Calculations on Pt3Bi4Te2 in P31m, No. 157 with optB86b-vdW yield a formation energy per atom of -0.3 eV atom⁻¹. With r2SCAN meta-GGA, we obtain for LiNiZnSi in F-43m, No. 216 a formation energy per atom of -0.2 eV atom⁻¹. With HSE06 hybrid DFT, we obtain for Pb4GeS5 in P1, No. 1 a formation energy per atom of -0.5 eV atom⁻¹. Calculations on V4MoO13 in P1, No. 1 (NM calculation) with r2SCAN meta-GGA yield a formation energy per atom of -2.4 eV atom⁻¹. Calculations on Ca4Bi2O in I4/mmm, No. 139 with r2SCAN meta-GGA yield a formation energy per atom of -1.7 eV atom⁻¹. Experimentally, MgTi2O5 (Cmcm) has a formation enthalpy of -2509 kJ/mol (298 K, NIST-JANAF thermochemical tables). With r²SCAN+rVV10, we obtain for karrooite (MgTi2O5) in Cmcm, No. 63 a formation energy per atom of -3.3 eV atom⁻¹. With r²SCAN+rVV10, we obtain for half-Heusler NaMgP in F-43m, No. 216 a formation energy per atom of -0.7 eV atom⁻¹. Calculations on LiTl2LaCl6 in Fm-3m, No. 225 with r²SCAN+rVV10 yield a formation energy per atom of -2.0 eV atom⁻¹.